Calculated properties

[r2SCAN meta-GGA] Cl5Rb2Sc [P4/mmm], lattice fixed to that of Cs2ScCl5 (remark: without LO-TO splitting): highest phonon wavenumber at q = 0 (without LO–TO splitting) = 311 cm⁻¹
[HSE06 hybrid DFT] Pb4S2SeTe [P4mm]: calculated bandgap energy = 0.8 eV
[HSE06 hybrid DFT] BaCa2O6Se [R-3]: maximum phonon frequency at Γ (simulation cell) = 714.7 cm⁻¹, ΔE_mix vs. R-3 Ba3SeO6 and R-3 Ca3SeO6 = 91.81 meV atom⁻¹
[HSE06 hybrid DFT] Au2Cs4PSb [Amm2]: calculated bandgap energy = 1.6 eV
[r2SCAN meta-GGA] Al3GaSc2 [R-3m]: electrical resistivity at 300 K = 18 μΩ-cm
[WC] SrCu2Si2 [I4/mmm]: N(E) within ~0.2 eV of E_F = 0.324 states/eV per atom
[r2SCAN meta-GGA] Cu3Se2 [R32]: mean atomic volume = 17 A^3/atom; vs measured: Cu3Se2 (P-421m): volume 17.54 Å³/atom (diffraction)
[HSE06+D3] N [P63/mmc]: mass density = 1.074 g/cc, mean nearest-neighbor separation = 1.102 Å; vs measured: density 0.995 g/cm³ (β, hcp, 39 K, X-ray diffraction)
[PET-OMat-S (machine-learned potential)] GeMo [Pm-3m]: formation energy per atom = 0.1 eV/atom
[PET-OMAD-S (machine-learned potential)] BaN2Ti [P4/nmm]: B_0 = 107 GPa
[r2SCAN meta-GGA] MoN4Si2V [P3m1]: calculated bandgap energy = 0.0 eV
[HSE06 hybrid DFT] F5InSn [Immm]: calculated min. direct gap = 3.927 eV